{"formula": "ordered CoPt₄Zn₀.₅Cd₀.₅", "sg": "I4/mmm, tetragonal", "xc": "GGA-PBEsol", "enthalpy of formation [eV/atom]": -0.17}
{"formula": "Mg₂Rh₂P", "sg": "P4/mbm, tetragonal", "xc": "r²SCAN", "enthalpy of formation [eV/atom]": -0.66}
{"formula": "TiTaWPt", "sg": "P4mm, tetragonal", "xc": "r²SCAN", "enthalpy of formation [eV/atom]": -0.47}
{"formula": "Zn₂P", "sg": "Fm3̄m, cubic", "xc": "PET-OMat-S (machine-learned potential)", "enthalpy of formation [eV/atom]": 0.04}
{"formula": "Mg₂Hg₄Se₃S₃", "sg": "P1, triclinic", "xc": "rSCAN", "remark": "doubtful: it includes the strain energy of another functional's geometry", "enthalpy of formation [eV/atom]": -0.67}
{"formula": "ordered Mg₀.₅Zn₀.₅SiN₂", "sg": "I4̄, tetragonal", "xc": "GGA-PBEsol", "enthalpy of formation [eV/atom]": -1.11}
{"formula": "CaMg₂S₃", "sg": "Immm, orthorhombic", "xc": "MACE-MPA-0 (machine-learned potential)", "enthalpy of formation [eV/atom]": -1.64}
{"formula": "LiAg2In3O6", "sg": "C2/m", "xc": "r²SCAN", "enthalpy of formation [eV/atom]": -1.42}
{"formula": "Y₂Ti₃MnAl₄C₂", "sg": "Fmmm, orthorhombic", "xc": "MACE-MPA-0 (machine-learned potential)", "remark": "not the ground state", "enthalpy of formation [eV/atom]": -0.38}
{"formula": "Ba₆Se₃TeS₂", "sg": "C2/m, monoclinic", "xc": "MACE-MPA-0 (machine-learned potential)", "enthalpy of formation [eV/atom]": -2.00}
{"formula": "RbCs4AuP2", "sg": "R-3m", "xc": "SCAN+rVV10", "enthalpy of formation [eV/atom]": -0.48}
{"formula": "potassium niobate", "sg": "P4mm, tetragonal", "xc": "GGA-PBEsol", "enthalpy of formation [eV/atom]": -2.64, "experimental value": "KNbO3 (orthorhombic perovskite, Amm2): formation enthalpy = -1336 kJ/mol (powder, 298 K, oxide melt solution calorimetry with thermochemical cycle)"}